DFT results

| Compound | Symmetry | Case | Method | Remark | Result | experiment |
|---|---|---|---|---|---|---|
| ordered Ga0.2Al0.8As | Cm | - | HSE06@PBE | - | computed smallest direct gap 2.393 eV | - |
| AlB2-type YB2 | - | (0001) biaxial strain, ε = +1.6% | GGA-PBEsol | - | density of states within about 0.2 eV of the Fermi level 0.319 states/eV per atom; mean Fermi velocity 6.042 10⁵ m/s; energy relative to the unstrained cell 7.310 meV/atom; mean in-plane stress, positive in tension 6.097 GPa | - |
| GeSi2 | P-3m1 | (0001) biaxial strain, ε = +3.6% | MACE-MPA-0 (machine-learned potential) | without LO-TO splitting | top optical phonon 412 cm-1 | - |
| Be3InPAs2 | P-6m2 | - | GGA-PBE | - | volume 17.3 Å³/atom | - |
| MgZnGa4O8 | F-43m | - | SevenNet-0+D3(BJ) (machine-learned potential) | - | bulk modulus 171 GPa | - |
| ordered Mg0.5Zn0.5O | P3m1 | - | PW91 | - | energy of formation -2.14 eV/atom | - |
| rhombohedral LaGaO3 | R-3c | - | SevenNet-l3i5 (machine-learned potential) | - | volume 12.2 Å³/atom | volume 11.91 Å³/atom (diffraction) |
| ScBN2 | P3m1 | - | revTPSS | - | computed band gap 2.02 eV | - |
| WGe2 | I4/mmm | at the lattice parameters of WSi2 | GGA-PBEsol | - | lowest optical phonon at the zone centre (negative if imaginary) 208.9 cm⁻¹ | - |
| TaNb3N4 | R-3m | - | r²SCAN+rVV10 | - | density of states within about 0.2 eV of the Fermi level 0.455 states/eV per atom | - |
| Mn2FeTe3 | R-3c | -1.5% biaxial strain in the (0001) plane | GGA-PBEsol | - | volume 18.5 Å³/atom | - |
| Sc2ReO5 | P4/n | on the lattice of Y2ReO5 | GGA-PBEsol | doubtful | mean electron mass 1.46 m_e | - |